First-principles data

When a 2D form of Sb2Te3 (uniaxially strained by -0.8% along a shortest lattice vector) is calculated with HSE06@PBE, the calculated smallest direct gap is 1.170 eV.
When sodium platinum oxide (Na2PtO2) in Immm, #71 (-1.2% (001) biaxial strain) is calculated with HSE06@PBE, the calculated smallest direct gap is 3.316 eV.
When cesium titanium fluoride (Cs2TiF6) in P-3m1, #164 is calculated with HSE06 hybrid DFT, the calculated smallest direct gap is 7.178 eV.
When ordered Ba0.5Sr0.5ZrO3 in R3m, #160 (+2.25% (0001) biaxial strain) is calculated with DFT (PBEsol), the calculated smallest direct gap is 2.993 eV.
We ran GW (G0W0@PBE) on Na2Se in P63/mmc (at 0.5 GPa) and found that its calculated smallest direct gap is 2.363 eV.
We ran DFT (PBE) on LaLuO3 in P3m1 (+6.75% shear strain between [0001] and [1-100]) and found that its calculated smallest direct gap is 4.389 eV. When unstrained LaLuO3 (perovskite, Pnma) is measured, the optical gap is 5.6 eV.
When Ba2BiTaO6 in R-3 (+1.5% biaxial strain in the (10-10) plane) is calculated with PBE0@PBE, the calculated smallest direct gap is 4.250 eV. Measurements on Ba2BiTaO6 (R-3) find a band gap of 3.2 eV (film, 40 nm, optical absorption).
We ran GW (G0W0@PBE) on wurtzite GaN in P6_3mc, #186 and found that its calculated smallest direct gap is 2.601 eV. Measurements on it find a band gap of 3.4 eV (wurtzite, at Γ).